Simulation summary

Within r²SCAN, a substitutional K impurity at the Ce site (K_Ce) in CeMnNi4 (F-43m) (sublattice concentration 1/4) (remark: doubtful: it includes the strain energy of another functional's geometry) is found to have a substitutional energy of 4.50 eV.
Within HSE03, a neutral In vacancy in Cu7In (Fm-3m) (32-atom cell) is found to have a DOS within ~0.4 eV of EF of 0.229 states/eV per atom.
Si5Ge3C2 (Cm) was studied in PET-OMAD-S (machine-learned potential), where its vt (polycrystal) equals 4.123 km s⁻¹ and its ΘD (elastic) equals 537.1 K.
In experiments on Ti3AlC (Pm-3m), the shear modulus is 83.4 GPa (powder), the Young's modulus is 208.9 GPa (powder) and the Poisson's ratio is 0.25 (powder). Within MACE-MPA-0 (machine-learned potential), perovskite Ti3AlC is found to have a Voigt–Reuss–Hill shear modulus of 87.16 GPa, a Young's modulus E in the Hill approximation of 220.8 GPa, a stiffness matrix element C11 of 280.7 GPa, a stiffness matrix element C12 of 95.90 GPa, a stiffness matrix element C44 of 83.82 GPa and a ν (Hill average) of 0.266.
Within GGA-PBEsol, the (100) facet of YFe2Ge2 (I4/mmm) (7.9 Å thick film) is found to have a DOS within ~0.2 eV of EF of 0.734 states/eV per atom, a spin polarisation in the vicinity of the Fermi level of -18.52 % and a maximum local spin moment of 1.905 Bohr magnetons.
Within r²SCAN, a substitutional Fe impurity at the Al site (Fe_Al) (next to 9 Al and 3 Mo) in MoAl5 (C2/c) (sublattice concentration 1/30) is found to have a unit-cell parameter a of 8.488 Å, a b of 4.903 Å, a lattice parameter c of 9.140 Å, a mean dopant–neighbour distance over the 12 closest atoms of 2.749 Å and a relative change in volume per atom of -0.529 %.
The (0001) facet of Ti4Ir3 (P6_3/m) (11.0 Å thick film) was studied in HSE12s, where its theoretical band gap equals 0.00 eV.
Within r²SCAN, the (100) facet of LaZnNiGe2 (I-4m2) (8.3 Å thick film) is found to have a surface energy σ of 1.30 J m⁻².
Within HSEsol, a neutral Y-on-Sc antisite (site 2 of 2) in Y2Sc4InN7 (C2/m) (42-atom cell) is found to have a theoretical widest DOS gap near the Fermi level EF of 1.422 eV and a theoretical E_gap (HOMO-LUMO) of 1.422 eV.
Within GGA-PBEsol, Sc8AgGa2 (C2/m) (remark: without LO-TO splitting) is found to have a maximum zone-center phonon frequency (no LO-TO splitting) of 250 1/cm.
A neutral missing Mg atom (v_Mg) in Mg2NiCu3 (R-3m) (24-atom supercell) was studied in r²SCAN, where its DOS within ~0.4 eV of EF equals 0.413 states/eV per atom.
A substitutional Mg impurity at the In site (Mg_In) (site 3 of 6) in In6AlAs4Sb3 (Cm) (sublattice concentration 1/18) was studied in PBEsol+D3(BJ), where its theoretical E_gap (HOMO-LUMO) equals 0.000 eV.
Within BEEF-vdW, the (100) facet of Nb2Pd (I4/mcm) (9.5 Å thick film) is found to have a theoretical band gap of 0.00 eV.
Within r²SCAN, the (110) surface of Zr4VCN4 (I4mm) (6.8 Å film) is found to have a net magnetic moment μ of 0.14 μB/atom.
Within HSE, a neutral Bi-on-Co antisite (Bi_Co) in La2CoZnBi (P4/mmm) (30-atom supercell) is found to have a DOS within ~0.4 eV of EF of 0.302 states/eV per atom.
A substitutional Sc impurity at the Ta site (Sc_Ta) in Ta2VRh (P4_2/mmc) (sublattice concentration 1/16) was studied in r²SCAN, where its DOS within ~0.4 eV of EF equals 0.756 states/eV per atom.